Computed values

formula & symmetry & method & volume [Å^3/atom] & measured \\
\hline
NaCu$_{4}$Sb$_{2}$ & R$\bar{3}$m & r²SCAN+rVV10 & 18.5 & - \\
Rb$_{2}$CrO$_{3}$ & Cmcm & r²SCAN+U & 19.9 & - \\
Y$_{3}$Au$_{4}$Ga$_{7}$ & C2/m & r²SCAN & 19.1 & - \\
In$_{5}$Bi$_{2}$Te & Cm & r²SCAN+rVV10 & 29.1 & - \\
Zn3WN4 & Pmn21 & r²SCAN+D4 & 12.1 & - \\
Ta4NiGa & P4/mcc & r²SCAN & 16.2 & - \\
Fe$_{4}$Zn & R$\bar{3}$m & r²SCAN & 12.0 & - \\
Al$_{2}$SbAs & I$\bar{4}$2d & HSEsol & 25.4 & - \\
B20 MnGe & - & r²SCAN & 14.3 & - \\
Ca$_{3}$TeO$_{6}$ & P2$_{1}$/c & HSE06 & 13.0 & - \\
Na$_{3}$MoN$_{3}$ & Cc & r²SCAN & 15.0 & - \\
SbTeSe$_{3}$ & P$\bar{1}$ & r²SCAN+rVV10 & 28.3 & - \\
Ta$_{3}$Se & P4/nmm & r²SCAN+rVV10 & 18.7 & - \\
Sr$_{2}$Ge$_{3}$O$_{8}$ & P$\bar{1}$ & r²SCAN+rVV10 & 12.8 & - \\
MgHg3Te4 & P-43m & HSEsol & 33.7 & - \\
SbTe2 & P-3m1 & r²SCAN+D4 & 32.1 & - \\
PdSc$_{2}$O$_{4}$ & I4/mmm & r²SCAN & 11.3 & - \\
BeCdSn$_{2}$P$_{4}$ & I$\bar{4}$ & r²SCAN & 22.5 & - \\
RbHgCl$_{3}$ & Pnma & r²SCAN+rVV10 & 31.9 & - \\
ZnSn2 & I4/mcm & r²SCAN+rVV10 & 22.8 & - \\
Mn5Co & Cmmm & r²SCAN & 13.6 & - \\
spinel ZnSc$_{2}$O$_{4}$ & - & r²SCANh & 11.8 & - \\
TbAl2Ge2 & P-3m1 & r²SCAN+rVV10 & 20.5 & volume = 20.72 Å³/atom (diffraction) \\
KNaLaTaO$_{5}$ & P4/nmm & r²SCAN+rVV10 & 15.2 & - \\